graftonite ferrous phosphate; r²SCAN+U; magnetic moment 0.0 μB per atom
MgZr4N6 (C2/m); DFT-HSE06; heat of formation -1.6 eV atom⁻¹
Na2PdTeS (Cm); HSE06 with spin-orbit coupling; overall proportion of VBM spin polarization along one axis from HSE06 96 %; valley splitting at the valence band maximum (HSE06) 0.000 meV; proportion of Rashba-type spin texture at the VB edge calculated with HSE06 47 %
KCu3Sn2O6 (C2/m); DFT-r2SCAN; shear elastic modulus 42 GPa; E-modulus 113 GPa
Cu3ZnScTe4 (P-43m); DFT-r2SCAN; ρ<sub>calc</sub> 5.88 g/cc; decomposition energy (negative if stable) 101 meV per atom; E<sub>coh</sub> 3.38 eV atom⁻¹
Ba122 (BaFe<sub>2</sub>As<sub>2</sub>) (I4/mmm, No. 139), (001) facet; DFT-r2SCAN; ionization potential 1.2 eV
strontium aluminate (SrAl<sub>2</sub>O<sub>4</sub>) (C2, No. 5); DFT-HSE06; computed energy gap 5.9 eV [experimental value: SrAl2O4 (P21): band gap = 6.5 eV]
Ag1 Te2 Y1 (P3m1, No. 156); DD-RSH-CAM with spin-orbit coupling; computed E<sub>g</sub>^dir − E<sub>g</sub> (DD-RSH-CAM) 0.81 eV
Se4 Sn2 Zr1 (Pbam, No. 55), temperature: 900, bands: hse06, carriers: electrons, doping: 19; strained cells' levels (r²SCAN, without spin-orbit coupling); electron DP constant 1.0 eV
In1 Ir1 Ru1 Zr1 (F-43m, No. 216); r²SCAN+rVV10; ρ<sub>calc</sub> 12.39 g/cc; E<sub>coh</sub> 6.40 eV atom⁻¹; N(E<sub>F</sub>) 0.071 per eV per atom
manganese(II) fluoride (MnF<sub>2</sub>) (C2/m, No. 12); r²SCAN+U (remark: the magnetic order is undecided); largest atomic magnetic moment 4.27 μ_B; net magnetization 0.00 T; ferromagnetic stabilization energy relative to the lowest competing magnetic order -12.9 meV per magnetic atom [experimental value: MnF2 (rutile, P42/mnm): ordered moment = 5 μB (for Mn)]
Ag2AuGe2Si3P6 (Cm); Boltzmann equation in r²SCAN; off-diagonal fraction κ<sub>OD</sub>/κ<sub>L</sub> at 300 K (BTE, r2SCAN) 3.34 %; mean relative phonon linewidth at 300 K (BTE, r2SCAN) 1.54 %
Al4 Sn1 Te4 (Pa-3, No. 205); HSEsol; magnetic moment 0.0 μB per atom
F1 Hf2 In1 Li2 N4 (R-3m, No. 166), temperature: 300; Boltzmann equation in PET-MAD, on a structure that the potential relaxed and DFT didn't; average phonon linewidth-to-frequency ratio at 300 K from the Boltzmann transport equation with a machine-learned interatomic potential 31.17 %
Ba1 Dy2 O12 Pb3 Ta2 (P2<sub>1</sub>, No. 4); DFT-r2SCAN; ρ<sub>calc</sub> 9.20 g/cc; decomposition energy (negative if stable) 32 meV per atom
Dy1 O6 Pb1 Sr1 Ta1 (P2<sub>1</sub>/c, No. 14); DFT-r2SCAN; heat of formation -3.0 eV atom⁻¹
C2 N1 O2 Sc6 (C2/m, No. 12); phonons alone in PBEsol, at 300 K; 300 K mean free path of conduction electrons 14.3 nm
(NO)F·3HF (R3); the Bethe-Salpeter equation for an X-ray absorption spectrum (on r²SCAN's bands); Bethe–Salpeter O 1s photoabsorption cross section at the lowest-energy peak 9.88 Mb
Ti3O3N2 (Cmcm); r²SCAN, at 300 K with vibrations; phonon-corrected volume V at 300 K from the r2SCAN meta-GGA 11.54 Å³ per atom
Hg1 Li2 (P6<sub>2</sub>22, No. 180), (22-43) facet; DFT-r2SCAN; surface energy γ 0.6 J m⁻²
Co1 Fe1 Ga1 Ni1 (F-43m, No. 216); DFT-r2SCAN; volume per atom 12 Å³ per atom
Zn2GaAsS2 (Cmc21), carriers: electrons; PBEsol, with the gap widened to HSE06's; ε<sub>∞</sub> (scissor-corrected to the HSE06 gap) 6.6; static dielectric constant with the band gap corrected to the HSE06 value 9.7
Ra1 Se3 Zr1 (P6<sub>3</sub>cm, No. 185); r²SCAN+rVV10; bulk elastic modulus 38 GPa
Cd11 In2 Na1 (Ibam, No. 72); DFT-r2SCAN; magnetic moment 0.0 μB per atom
Cu2 O6 Sr3 (Cmmm, No. 65); HSE06+D3; computed direct band gap 2.15 eV; computed band-gap energy (incl. SOC) 1.79 eV; ρ<sub>calc</sub> 5.27 g/cc; decomposition energy (negative if stable) 70 meV per atom
Al2 As4 Ca3 (C2/c, No. 15); strained cells' levels (r²SCAN, without spin-orbit coupling); deformation potential E<sub>def</sub> of the valence band 2.3 eV
Cs2 O4 Rb2 Ti1 (P-1, No. 2); DFT-r2SCAN; magnetic moment 0.0 μB per atom
Ca2 F1 Ga2 Ge1 In1 O12 Si2 (P2<sub>1</sub>/m, No. 11); G0W0 from r²SCAN (with r²SCAN's spin-orbit coupling added); computed min. direct gap (G0W0, incl. SOC) 6.28 eV; computed difference between the direct and fundamental band gaps (G0W0+SOC) 0.00 eV
O3 Y1 Zr1 (C2, No. 5); DFT-r2SCAN; heat of formation -3.6 eV atom⁻¹
Te4 Tl1 Y1 (P4/nmm, No. 129), (114) facet; r²SCAN+rVV10; surface energy γ 0.4 J m⁻²
As3 Bi1 Cu3 La3 (R3c, No. 161); DFT-r2SCAN; ρ<sub>calc</sub> 7.77 g/cc; decomposition energy (negative if stable) 155 meV per atom; E<sub>coh</sub> 4.38 eV atom⁻¹
MgZn2O3 (I-4m2), temperature: 300; Boltzmann equation in PET-MAD, on a structure that the potential relaxed and DFT didn't; Tr(κ<sub>L</sub>)/3 at 300 K (BTE, ML interatomic potential) 35.84 W/m·K; largest principal value of the lattice thermal conductivity tensor at 300 K (machine learning interatomic potential, phonon BTE) 40.06 W/m·K; lowest principal lattice thermal conductivity (LTC) at 300 K from a phonon BTE calculation with a machine learning potential (MLP) 27.39 W/m·K; anisotropy factor κ<sub>lat</sub>(max)/κ<sub>lat</sub>(min) at T = 300 K from the BTE with MLIP force constants 1.46; mean lattice contribution to the thermal conductivity at 300 K with all elements monoisotopic (Boltzmann equation, machine-learnt potential) 38.78 W/m·K; average phonon linewidth-to-frequency ratio at 300 K from the Boltzmann transport equation with a machine-learned interatomic potential 0.83 %